ZrW2 (space group Fd-3m, cubic) by EAM (force field) (remark: without LO-TO splitting) => maximum zone-center phonon frequency (no LO-TO splitting) 260 cm^-1
Hf2TiC2N (space group P-3m1, trigonal) by PBEsol => V/N 11.2 Å³/atom
dhcp Ag, -4.5% isotropic strain within the (0001) plane by LDA => electronic density of states near the Fermi level (within about 0.2 eV) 0.253 states/eV per atom, average band velocity magnitude at EF 14.28 10⁵ m/s, mean in-plane stress (negative in compression) -16.72 GPa
CaCN2 (space group R-3m, rhombohedral) by BLYP => V/N 15.2 Å³/atom [experiment: volume = 14.54 Å³/atom (diffraction)]